How well do first-principles methods describe B2 ScAg (Pm-3m)?

Lattice constant a. Calculations give 3.419 Å with r2SCAN0, 3.405 Å with rev-vdW-DF2, 3.507 Å with vdW-DF2, 3.383 Å with DFT-PBEsol, 3.4 Å with optB86b-vdW, 3.431 Å with PBE0, 3.415 Å with r2SCANh, 3.482 Å with BLYP, 3.393 Å with SCAN, 3.431 Å with DFT-HSE06, 3.463 Å with B3LYP, 3.339 Å with DFT (LDA), 3.437 Å with DFT-PBE and 3.417 Å with DFT-r2SCAN. Experiment gives 3.412 Å (CsCl type, 298 K).

Melting point. Calculations give 1517 K with DFT-PBEsol. In the lab it is 1523 K (polycrystal, DTA on heating) and 1503 K.

Formation energy. Calculations give -0.333 eV/atom with DFT (LDA), -0.296 eV/atom with PBE+D3, -0.285 eV/atom with PET-OMat (a learned potential that was trained on PBE), at its own relaxed structure and not DFT's, -0.267 eV/atom with DFT-r2SCAN, -0.333 eV/atom with BLYP, -0.285 eV/atom with PET-OMat-S (machine-learned potential), -0.311 eV/atom with vdW-DF-cx, -0.309 eV/atom with optB86b-vdW, -0.29 eV/atom with DFT-PBE, -0.262 eV/atom with DFT-HSE06, -0.256 eV/atom with r2SCANh, -0.278 eV/atom with rVV10, -0.287 eV/atom with HSEsol and -0.249 eV/atom with PBE0. Measurements give -52.5 kJ/mol, or -0.272 eV/atom (formation enthalpy).

Volume. Calculations give 20.45 Å³/atom with SevenNet-0 (machine-learned potential), 20.38 Å³/atom with SevenNet-l3i5 (machine-learned potential), 19.41 Å³/atom with vdW-DF-cx, 19.35 Å³/atom with DFT-PBEsol, 20.2 Å³/atom with PBE0, 19.39 Å³/atom with PBEsol+U, 19.92 Å³/atom with r2SCANh, 19.66 Å³/atom with r2SCAN+rVV10, 20.3 Å³/atom with PET-OMat-S (machine-learned potential), 19.57 Å³/atom with revTPSS, 18.6 Å³/atom with DFT (LDA), 20.76 Å³/atom with B3LYP, 19.95 Å³/atom with DFT-r2SCAN and 20.32 Å³/atom with DFT-PBE. In the lab it is 19.86 Å³/atom (diffraction).